In experiments on In2O3 (R-3c), the volume is 12.61 Å³/atom (diffraction).
Q: What does DFT (PBE) give for corundum-type In$_2$O$_3$ (R$\bar{3}$c, #167)?
A: The atomic volume is 13.2 Å^3/atom.

Task: estimate the DFT (PBE) result for Al$_3$Cu (R$\bar{3}$m, #166).
Answer: atomic volume 15.1 Å^3/atom

Measurements on TiO2 (Pbca) find a volume of 10.72 Å³/atom (diffraction).
Q: What does DFT-LDA give for brookite TiO2 (Pbca)?
A: The atomic volume is 10.4 Å^3/atom.

Q: What does r2SCAN meta-GGA give for Ni$_5$Co$_3$Ge$_5$Si$_3$ (Pm, #6)?
A: The atomic volume is 12.6 Å^3/atom.

Experiment gives Cu (Fm-3m) a volume of 11.81 Å³/atom (diffraction).
Q: What does PET-OMAD-S (machine-learned potential) give for hcp Cu?
A: The atomic volume is 11.3 Å^3/atom.

Q: What does DFT (PBE) give for GaInTe$_5$ (I$\bar{4}$, #82)?
A: The atomic volume is 35.0 Å^3/atom.

Task: estimate the PBE+D3(BJ) result for Ga$_3$InSe$_4$ (P3m1, #156).
Answer: atomic volume 25.9 Å^3/atom

Task: estimate the DFT (PBEsol) result for Fe$_6$Mn (C2/m, #12).
Answer: atomic volume 10.8 Å^3/atom

Task: estimate the MACE-MPA-0 (machine-learned potential) result for Al$_4$Ir$_3$ (C2/m, #12).
Answer: atomic volume 17.6 Å^3/atom

Task: estimate the GFN1-xTB (tight binding) result for Al$_4$GaInB$_2$P$_8$ (Pm, #6).
Answer: atomic volume 19.6 Å^3/atom

Q: What does DFT (PBE) give for SnTiHf$_2$Y$_4$O$_{14}$ (C2/m, #12)?
A: The atomic volume is 13.0 Å^3/atom.

Q: What does PET-OMAD-S (machine-learned potential) give for ScGa3N4 (Pm-3m)?
A: The atomic volume is 10.0 Å^3/atom.

Task: estimate the MACE-MPA-0+D3(BJ) (machine-learned potential) result for NbTaLi$_2$O$_6$ (R3, #146).
Answer: atomic volume 10.7 Å^3/atom

As measured, InCa2N (Cmcm) has a volume of 22.16 Å³/atom (diffraction).
Q: What does r2SCAN meta-GGA give for InCa$_2$N (Cmcm, #63)?
A: The atomic volume is 22.0 Å^3/atom.

Q: What does Stillinger-Weber (force field) give for Cd$_8$Se$_4$TeS$_3$ (R3m, #160)?
A: The atomic volume is 27.3 Å^3/atom.

Q: What does PBE+D3(BJ) give for VHfTe$_4$ (P2/m, #10)?
A: The atomic volume is 26.2 Å^3/atom.